Calculated properties

crystal; space group; case; theory; remark; result; lab value
α-quartz germania; -; (0001) surface, 7.6 Å thick film; HSE06@PBE; -; theoretical E_g^dir 4.679 eV; bulk GeO2 (hexagonal, quartz type, P3121): band gap 6.6 eV
HfSiS; P4/nmm; -; r²SCAN; -; theoretical E_g 0.00 eV; band gap 0 eV (PbFCl-type tetragonal, metallic, no gap)
CaPd₂As₂; -; (100)-oriented slab, thickness t ≈ 9 Å (ordered-cell indices); r²SCAN; -; theoretical E_g 0.00 eV; -
ZrTi₃Si₈; Cm; niobium on the titanium site (site 2 of 2), 1 of 6 replaced; MACE-MPA-0 (machine-learned potential); -; ΔE_sub 0.36 eV; -
Mo₂CrWB₁₆; P1̄; -; GGA-PBEsol; -; cell volume per atom 8.2 Å3/atom; -
Sr₄Au₄AsPBi₂; Imm2; -; PET-OMat-S (machine-learned potential); -; E_f -0.76 eV per atom; -
osbornite (titanium mononitride); -; (0 0 1) surface, 19.1 Å thick film; WC; -; WF 3.00 eV; TiN (Fm-3m): work function 4.5 eV
In₂Ga₃PAs₄; Cm; neutral arsenic on the indium site (next to 1 As and 3 P), 30-atom supercell; GGA-PBE; doubtful; net spin magnetic moment per cell 0.041 Bohr magnetons; -
layered LCO; -; -; GGA-PBE; -; E_f -1.51 eV per atom; formation enthalpy -678.1 kJ/mol (powder, 298 K, high-temperature oxide melt drop solution calorimetry)
InGa₂Al₂Sb₅; R3m; (112̄0) surface, 6.6 Å thick film; GGA-PBEsol; -; "average nearest-neighbour interatomic distance 2.669 Å; film thickness t from the outermost nuclear positions 5.216 Å; minimum interatomic distance 2.631 Å"; -
MgCd₂S₃; Pmn2₁; (1 0 0) surface, 8.2 Å thick film; GGA-PBEsol; -; CBM depth below vacuum 4.05 eV; -
δ3-molybdenum mononitride; -; oxygen on the nitrogen site (site 2 of 2), 1 of 16 replaced; GGA-PBE; -; ΔE_sub -1.21 eV; -
Sc₂AlN₃; P3̄m1; -; r²SCAN; -; "theoretical largest energy gap near the Fermi level 0.789 eV; theoretical energy gap between occupied and unoccupied states 0.789 eV"; -
ZrVSe4; Pc; neutral Se vacancy (site 4 of 4), 24-atom cell, from the pure elements; PET-OMat-S (machine-learned potential); -; formation energy E_f 0.91 eV; -
FePd2Ni4; C2/m; (100) surface, 12.7 Å film; GGA-PBEsol; -; net magnetization 0.90 μ_B/atom; -
Hf₂Se₃Te; P3m1; arsenic on the selenium site (site 3 of 3), 1 of 12 replaced; PBE+D3(BJ); -; "a 3.740 Å; lattice parameter c 12.33 Å; average distance from the impurity site to the 3 nearest atoms 2.644 Å; ΔV/V (per-atom volumes) -1.395 %"; -